formula  space group  system  functional  remark  result  experimental value
Li3AcAs2  P-3m1  -  SevenNet-l3i5 (machine-learned potential)  -  V/N 20.6 Å3/atom  -
Fr₂AsOF₅  I4mm  -  r2SCAN+D4  -  calculated VBM–CBM gap 4.00 eV  -
MnGeSe4  C2/m  spins alternating (010) planes  HSE06  -  net magnetization 0.00 μ_B/atom  -
C2H5F6N2As  P21/c  -  r2SCAN+D3(BJ)  -  electron band mass 1.19 m_e  -
Mn₃NbZn₈  P3m1  -  r²SCAN  -  DOS near EF (about ±0.4 eV) 0.442 states/eV per atom; spin polarisation of the electronic states near the Fermi level -16.66 %; largest atomic spin magnetic moment 4.038 μ_B  -
Cu₂TeBr₆  R-3  -  rev-vdW-DF2  -  Voigt–Reuss–Hill shear modulus 8.05 GPa; Young's modulus (Voigt–Reuss–Hill average) 20.88 GPa; C11 39.08 GPa; C12 16.26 GPa; C13 7.89 GPa  -
CrTa2NbN4  R3m  -  LDA  doubtful: the result may owe much to the strain of another method's geometry  largest atomic spin magnetic moment 2.425 μ_B  -
YScInN₃  Imm2  uniaxially strained by -1.5% along [001]  PBEsol  -  orientationally averaged effective hole mass (harmonic average) 0.560 m_e; strain energy 2.759 meV atom⁻¹; uniaxial stress (+ tensile, − compressive) -4.525 GPa  -
Na4NpO5  I4/m  -  SevenNet-0 (machine-learned potential)  -  ΔHf -2.25 eV per atom  formation enthalpy -2300 kJ/mol (298.15 K, solution calorimetry)
Rh₅Ge  C2/m  -  PBEsol  -  DOS near EF (about ±0.2 eV) 1.173 states/eV per atom  -
NaScSn₂O₆  R3  -  PBEsol  -  ρ 5.501 g/cc; avg. NN distance rNN 2.073 angstrom; cell length a 5.438 angstrom; unit-cell edge length c 14.20 angstrom; Sn-site bond length averaged over the 6 nearest neighbours 2.087 angstrom  -
V₂PtNi₃  P4/mmm  in the unit cell of V₂FeNi₃  LDA+SOC  -  DOS near EF (about ±0.2 eV) 1.098 states/eV per atom  -
Ca3SeO6  R-3  -  WC  -  θD from elastic constants 524.9 K  -
ScTiGeN  P-3m1  -  SCAN+rVV10  -  DOS near EF (about ±0.2 eV) 0.489 states/eV per atom  -
Mg3BN3  P4/mmm  -  SevenNet-l3i5 (machine-learned potential)  -  frequency of the lowest Γ-point optical mode (negative values denote imaginary frequencies) 142.2 1/cm  -
FeMg6Ge2  P-62m  -  BEEF-vdW  -  DOS near EF (about ±0.2 eV) 0.401 states/eV per atom; spin polarisation of the electronic states near the Fermi level -19.70 %; largest atomic spin magnetic moment 2.084 μ_B  -
Sn₃Si₆C  Imm2  biaxial ε∥ = +1%, (001) plane  PET-OMAD-S (machine-learned potential)  -  strain energy 1.599 meV atom⁻¹; mean in-plane stress (negative in compression) 1.172 GPa  -
Ti₂FeIr₂PdAl₂  P-4m2  -  TM  -  V/N 13.8 Å3/atom  -
Ba3SrPd4Te4  C2  -  MACE-MPA-0 (machine-learned potential)  -  V/N 30.0 Å3/atom  -
Pd₂Ni  I4/mmm  ferromagnetic  HSE03  doubtful: the run may have ended in a false, metastable or unconverged electronic or spin state  DOS near EF (about ±0.4 eV) 0.346 states/eV per atom; spin polarisation of the electronic states near the Fermi level -36.10 %; largest atomic spin magnetic moment 1.307 μ_B  -
RhCo₂Ni  Pmm2  biaxial ε∥ = +0.75%, (001) plane  MACE-MPA-0 (machine-learned potential)  -  strain energy 1.557 meV atom⁻¹; mean in-plane stress (negative in compression) 2.750 GPa  -
NbNi₄  I4/m  -  PBEsol  -  C33 302.1 GPa; C44 118.8 GPa; Hill-averaged Poisson ratio 0.342; polycrystalline P-wave velocity 6.026 km/s; shear sound speed (polycrystalline) 2.951 km/s; θD from elastic constants 435.6 K  -
Cu4SiGeS6  P1  -  r²SCAN  -  orientationally averaged effective hole mass (harmonic average) 0.504 m_e  -
Mg₄SSe₂Te  I-42m  -  PBEsol  without LO-TO splitting  top zone-centre optical mode 324 1/cm  -